First-principles data

* trigonal Al₂AsSb(112̄0) surface (No. 156), film 6.3 angstroms in thickness: PBE0@PBE calculated band-gap energy 1.77 eV
* orthorhombic Co₃Re (No. 44): PET-OMat-S (machine-learned potential) VRH shear modulus G 111.4 GPa, VRH-averaged elastic modulus E 289.2 GPa, highest Gamma-point phonon wavenumber of the calculated cell 274.2 cm⁻¹, Poisson's ratio νH in the Hill approximation 0.298, aggregate compressional wave velocity VP 5.477 km s⁻¹, transverse elastic wave velocity in the polycrystal 2.938 km s⁻¹
* costibite CoSbS (Pmn21), Fe substituting for Co, 1 in 8: GGA-PBEsol (remark: doubtful) a 3.543 Å, b lattice parameter 4.823 Å, cell parameter along the c axis 5.758 Å, avg. dopant–NN distance (6 neighbors) 2.358 Å, per-atom volume change ΔV/V0 -0.334 %
* monoclinic Se₄SnTa (No. 10), sheet, 2-layer-thick film: DFT-LDA vacuum work function 5.67 eV
* WMoSe2Te2 (P3m1), neutral Mo-on-Te antisite (next to 3 W), 24-atom cell, from the pure elements: GGA-PBE (remark: doubtful: it includes the strain energy of another functional's geometry) defect formation enthalpy ΔHf 3.76 eV
* monoclinic Co₂GeSi (No. 4): GGA-PBEsol calculated band-gap energy 0.00 eV
* β-NaS, neutral sodium vacancy (V_{Na}) (site 2 of 2), supercell of 32 atoms: r2SCAN meta-GGA average outward breathing displacement of the defect's nearest neighbours 0.000 Å, maximum change in position of a host atom 0.111 Å
* NiAs-type BiNi (P63/mmc): SevenNet-l3i5 (machine-learned potential) V/N 19.8 Å³/atom
* monoclinic AsS₂Sb₂ (No. 12): GGA-PBEsol shortest interatomic distance 2.448 Å
* B1 CV(001) surface, film 10.3 angstroms in thickness: GGA-PBEsol vacuum work function 4.34 eV; vs experimental value: CV (Fm-3m): work function 3.85 eV (298 K)
* orthorhombic Ge₇Si (No. 25), neutral germanium self-interstitial (Geᵢ), Si-rich limit, 32-atom supercell: GGA-PBE (remark: doubtful) defect formation enthalpy ΔHf 3.40 eV
* L12 AuPd₃: WC (remark: doubtful) DOS within ~0.4 eV of EF 1.152 states/eV per atom
* monoclinic AgAl(100) surface (No. 10), film 13.5 angstroms in thickness: PBEsol+D3(BJ) calculated band-gap energy 0.00 eV
* ScAlN2 (P4/mmm), (110) surface, 4.3 Å film: GGA-PBEsol E_vac − E_VBM 3.55 eV
* bcc Rb, neutral monovacancy (V_{Rb}), supercell of 32 atoms: GGA-PBEsol average outward breathing displacement of the defect's nearest neighbours -0.158 Å, maximum change in position of a host atom 0.158 Å
* orthorhombic AuCuSn₈ (No. 21): PET-MAD-S 1.6 (machine-learned potential) K0 54 GPa
* Hf4ZrN5 (I4/mmm), Sn substituting for Hf (site 2 of 2), 25% Sn: GGA-PBEsol avg. dopant–NN distance (6 neighbors) 2.632 Å, per-atom volume change ΔV/V0 12.34 %
* rocksalt InP: MACE-MPA-0 (machine-learned potential) V/N 21.1 Å³/atom; vs experimental value: InP (F-43m): volume 25.03 Å³/atom (diffraction)
* hcp Co: LDA (VWN) calculated band-gap energy 0.00 eV; vs experimental value: band gap 0 eV (a metal, no gap)
* hexagonal MoTe₂: GLLB-SC average electron effective mass 0.49 m₀
* FeCoNi (P3m1), (11-20) surface, 4.9 Å film: PET-OMat-S (machine-learned potential) E_surf 2.36 J m-2
* trigonal Cd₆SSe₅ (No. 156), neutral cadmium vacancy (V_{Cd}) (site 5 of 6), supercell of 36 atoms: GGA-PBE average outward breathing displacement of the defect's nearest neighbours -0.123 Å, maximum change in position of a host atom 0.155 Å
* tetragonal O₆SnSr₂Zr (No. 87): DFT-LDA (remark: doubtful: it includes the strain energy of another functional's geometry) mixing enthalpy with respect to I4/mcm SrSnO₃ and I4/mcm SrZrO₃ -19.84 meV atom⁻¹
* orthorhombic N₅Sc₃Y₂(010) surface (No. 71), film 7.0 angstroms in thickness: GGA-PBEsol electron affinity χ 3.25 eV
* HgGeSb2 (R3m), (11-20) surface, 9.0 Å film: r2SCAN meta-GGA (remark: doubtful) DOS within ~0.2 eV of EF 0.155 states/eV per atom
* chalcopyrite CuInSe₂: HSE06+D3(BJ)-ATM calculated Eg (direct) 0.619 eV; vs experimental value: band gap 1.04 eV (chalcopyrite, single crystal, 300 K, spectroscopic ellipsometry)
* monoclinic Al₆NbTa (No. 12), neutral aluminum vacancy (V_{Al}) (next to 8 Al, 3 Nb and 1 Ta), supercell of 24 atoms: GGA-PBE average outward breathing displacement of the defect's nearest neighbours -0.054 Å, maximum change in position of a host atom 0.132 Å
* rhombohedral HfN₅Ti₄ (No. 166): r2SCAN meta-GGA a 3.046 Å, cell parameter along the c axis 37.08 Å
* rhombohedral Mg₃O₅Zn₂ (No. 166), neutral zinc vacancy (V_{Zn}), supercell of 40 atoms: r2SCAN meta-GGA calculated widest band gap in the vicinity of the Fermi level 3.706 eV, calculated electronic gap between occupied and empty levels 0.000 eV
* trigonal Ga₂In₂S₃Se (No. 156), neutral gallium vacancy (V_{Ga}) (site 1 of 2), (0001) biaxial strain ε = +1.5%, 32-atom cell, relative to the pure elements: SevenNet-0+D3(BJ) (machine-learned potential) defect formation enthalpy ΔHf 2.41 eV
* Ba2ZrTiO6 (Fm-3m): LDA+U V/N 13.3 Å³/atom
* orthorhombic BrIn (No. 63), sheet, 2-layer-thick film: HSE06@PBE electron affinity χ 2.83 eV